## TiWO5 (Pmn21, no. 31), -1% biaxial strain parallel to (010)
PET-OMat-S (machine-learned potential) results
volume: 13 Å³/atom

## Mo2S3Se, sheet, +2.4% biaxial strain in its plane
PBEsol results
energy relative to the unstrained cell: 16.04 meV/atom
mean in-plane stress, positive in tension: 3.648 N/m

## Ta2WC3 (I4/mmm, no. 139)
PET-OMat-S (machine-learned potential) results
lowest optical phonon at the zone centre (negative if imaginary): 88.85 cm⁻¹

## HfTiS4 (P-3m1, no. 164), -2% biaxial strain parallel to (0001)
PBE+D3(BJ) results
lowest optical phonon at the zone centre (negative if imaginary): 35.40 cm⁻¹

## GeSb2S2Te2 (R3m, no. 160), +3% biaxial (0001) strain at constant perpendicular cell length
LDA results
hole mass (harmonic mean over directions): 0.298 m_e
energy relative to the unstrained cell: 16.90 meV/atom
mean in-plane stress, positive in tension: 3.399 GPa

## Ge2CO2 (I-4m2)
PBE+D3 results
hole mass (harmonic mean over directions): 0.681 m_e
shear modulus (Hill average): 53.64 GPa
Young's modulus (Hill average): 130.4 GPa
elastic constant C11: 311.4 GPa
elastic constant C12: -0.12 GPa

## Y5Al3O12 (P-1)
MACE-MPA-0 (machine-learned potential) results
bulk modulus: 168 GPa

## CdZnHf2O6 (R3, no. 146)
PBEsol results
volume: 12 Å³/atom

## ZnSiO3 (Ibam, no. 72), starting from the Ibam structure
r2SCAN results
energy of formation: -2.4 eV/atom
observed: ZnSiO3 (phase not stated): formation enthalpy -1260 kJ/mol (298 K)

## MgZnO2 (Pm)
PBEsol results
volume: 12 Å³/atom

## ZrGeSi2O8 (I-4)
MACE-MPA-0 (machine-learned potential) results
energy of formation: -2.6 eV/atom

## t-ZrO2
PBE results
remark: without LO-TO splitting
top optical phonon: 621 cm-1
observed: highest zone-centre phonon 648 cm⁻¹ (tetragonal, powder, Raman spectroscopy)

## InAgB2C2 (P-3m1, no. 164)
rev-vdW-DF2 results
density of states within about 0.2 eV of the Fermi level: 0.179 states/eV per atom

## SnGe3 (P3m1, no. 156), -0.8% biaxial strain parallel to (0001)
PBEsol results
volume: 25 Å³/atom

## W2MoSi6 (C222, no. 21), -3% biaxial strain parallel to (010)
PBEsol results
remark: without LO-TO splitting
top optical phonon: 470 cm-1

## tetragonal SrTiO3, +2% [001] uniaxial strain, lateral dimensions fixed
HSE06+D3(BJ)-ATM results
calculated band gap: 3.4 eV
observed: unstrained SrTiO3 (perovskite, I4/mcm): band gap 3.22 eV (single crystal, 8 K, photoluminescence)

## Li2TaVO6 (P4/m, no. 83)
HSE06 results
calculated band gap: 1.9 eV

## CrO3 (Ama2)
r2SCAN+rVV10 results
volume: 14 Å³/atom
observed: volume 14.71 Å³/atom (diffraction)

## GaB3N2P2 (Amm2, no. 38), at p = 4.5 GPa
PBE0 results
calculated band gap: 1.2 eV

## NaKGeF6 (F-43m, no. 216)
HSE06@PBE results
calculated band gap: 8.4 eV

## K2MgO2 (Immm, no. 71)
PBE results
lowest optical phonon at the zone centre (negative if imaginary): 80.68 cm⁻¹

## SnSi7Ge8 (P-4m2, no. 115)
PET-OMAD-S (machine-learned potential) results
energy of formation: 0.0 eV/atom

## PbZrO3 (Amm2, no. 38), +0.8% biaxial strain parallel to (001)
r2SCAN results
volume: 15 Å³/atom
observed: unstrained PbZrO3 (Amm2): volume 14.36 Å³/atom (diffraction)

## Nb
PBEsol results
bulk modulus: 181 GPa
observed: bulk modulus 169 GPa (298 K, isothermal, ultrasonic)

## SrGaAl2Si (P-3m1, no. 164)
r2SCAN results
energy of formation: -0.3 eV/atom

## half-Heusler ScPdSb, +2.25% biaxial strain parallel to (110)
SevenNet-l3i5+D3(BJ) (machine-learned potential) results
lowest optical phonon at the zone centre (negative if imaginary): 161.0 cm⁻¹

## Ba2YCu3O8 (P4/mmm)
r2SCAN results
density of states within about 0.4 eV of the Fermi level: 0.411 states/eV per atom

## PbGeO2Te (I4mm, no. 107)
r2SCAN+rVV10 results
remark: doubtful: it relaxed to a cell whose proportions differ from the given one's by over 8%
density of states within about 0.2 eV of the Fermi level: 0.350 states/eV per atom

## MoWS3Se (P3m1, no. 156)
PBE+D3(BJ) results
energy of formation: -0.9 eV/atom

## YGaO3 (R32, no. 155)
PBE results
bulk modulus: 159 GPa

## HfZrO4 (P-4m2)
PBE+U results
lowest optical phonon at the zone centre (negative if imaginary): 49.98 cm⁻¹

## Nb4CN3 (Cmmm), on the lattice of Hf4CN3
PBEsol results
density of states within about 0.2 eV of the Fermi level: 0.450 states/eV per atom